DFT results

| Crystal | Symmetry | System | Theory | Remark | Result | experiment |
|---|---|---|---|---|---|---|
| Ca3InP3 | Pnma | - | DFT-r2SCAN | - | net magnetization 0.0 μB per atom | - |
| hexagonal CuKTe | P-6m2 | - | the study of doping limits (r2SCAN+rVV10, against HSE06's band edges) | - | p-type Fermi-level pinning energy above the valence-band maximum -1.29 eV; n-type doping limit below the conduction band minimum 1.16 eV | - |
| monoclinic SnSrS2 | P21/c | - | r2SCAN+rVV10 | - | V/N 26 Å³ per atom | - |
| Cu2O doped to 10^15 cm⁻³ with nitrogen and grown at 780 °C with the anion chemical potential a fraction 0.5 of the way from the anion-poor to the anion-rich limit | - | - | HSE06 defect energies in mass-action equilibrium | - | log10 of the compensating charge concentration in cm⁻³ 13.02 | - |
| Na7O2Cl3 | I4/mmm | - | DFT-HSE06 | - | computed smallest direct band-gap energy E_g,dir 2.72 eV | - |
| monoclinic InPd2Sr2(110) surface | C2/c | - | DFT-r2SCAN | - | specific surface energy 0.7 J m-2 | - |
| Si: the Si(001) surface with 1 Ge, 4 O and 1 H added, and 1 Si removed, structure bca1a9 | - | - | Our DFT code (PBEsol) | - | ΔE vs. initial structure -5.03 eV | - |
| beta-ZrNCl | - | - | r2SCAN+rVV10 | - | theoretical density 4.50 g/cc; formation energy with respect to competing phases -194 meV/atom; atomization energy per atom 6.22 eV/atom | - |
| zinc-blende AlP | F-43m | - | r2SCAN+rVV10 | - | net magnetization 0.0 μB per atom | - |
| ThIr2B2C | I4/mmm | - | DFT-r2SCAN | - | E_form -0.7 eV/atom | - |
| TiC/AlN/GaN structure under −2.4% strain with a 13-monolayer AlN barrier and In in channel plane 2 | - | - | Our DFT code (PBE) | planes in order from the GaN | carrier density per unit area 16.9 10¹²/cm²; average potential barrier height 2.41 eV; buckling of the flattest nitride plane 0.61 Å; 2DEG depth 3.81 Å; subband spacing 1.04 eV | - |
| tetragonal Os2YSi2 | I4/mmm | - | r2SCAN+rVV10 | - | V/N 17 Å³ per atom | - |
| cubic CaBa2TeO6 | Fm-3m | - | a hybrid's calculation of manganese's light (HSE06 ΔSCF on r2SCAN+U's structure, scaled to measurement) | - | emission energy E_em of Mn²⁺ 2.35 eV | - |
| Nd2Re3Si5 | P4/mnc | - | DFT-r2SCAN | - | V/N 17 Å³ per atom | volume = 17.10 Å³/atom (diffraction) |
| orthorhombic NiPrAs2(001) surface | Cmme | - | RPBE | - | RPBE adsorption energy of C 3.27 eV; energy of adsorption of CH3 (GGA-RPBE) 1.30 eV; RPBE-calculated ΔE_ads(C) − ΔE_ads(CH3) 1.97 eV | - |
| SrCu2 | P6/mmm | (10-12) surface | DFT-PBE | - | specific surface energy 0.8 J m-2 | - |
| tetragonal VZnLiO4 | P4122 | - | DFT-r2SCAN | - | net magnetization 0.0 μB per atom | - |
| rhombohedral MgY2Te4 | R-3m | - | r2SCAN+rVV10 | - | E_form -1.4 eV/atom | - |
| Nd2O2Se | P-3m1 | - | DFT-r2SCAN | - | E_form -3.3 eV/atom | - |
| ScGa6AlO12 | R3 | - | DFT-r2SCAN | - | ionisation energy of a hydrogen-like donor 24.41 meV; effective Bohr radius of a hydrogenic donor 20.0 Å; ε_static (point-charge screening) 14.7 | - |
| Ta Σ5(210) with Be and H | - | - | VASP (PBEsol) | - | grain boundary formation energy 0.093 J m-2; grain boundary embrittling potency -0.215 eV per solute; GB excess volume 0.616 Å | - |
| Ti7N8 | Cmmm | - | DFT-r2SCAN | - | theoretical density 4.96 g/cc; atomization energy per atom 6.56 eV/atom; electronic DOS g(E_F) 0.34 per eV per atom | - |
| orthorhombic InIrLa | Pnma | - | DFT-r2SCAN | - | computed band-gap energy 0.0 eV | - |
| zinc-doped GaP with a dopant concentration of 10^18.1 cm⁻³, annealed at 500 °C after growth at 1000 °C, an anion share of 0 and a hydrogen partial pressure of 10^−2 bar | - | - | VASP (PBEsol with hybrid band edges) | - | log₁₀ of the valence-band hole concentration in cm⁻³ 17.98; acceptor ionisation energy 0.0451 eV; log10 of the compensating charge concentration in cm⁻³ 14.62; supersaturation (μ − μ_sat) -0.424 eV | - |